First-principles data

CuS (copper(II) sulfide) (Cmcm, No. 63) by MACE-MPA-0 (machine-learned potential) → average volume per atom 17.1 Å^3/atom [expt.: volume 16.71 Å³/atom (8 K, diffraction)]
TiMoSi4 (F222) by GGA-PBEsol → average volume per atom 13.6 Å^3/atom
TaCu3SeS3 (R3m, No. 160) by r2SCAN meta-GGA → average volume per atom 21.2 Å^3/atom
Al6GaInP6As2 (Cm, No. 8) by DFT-LDA → average volume per atom 21.1 Å^3/atom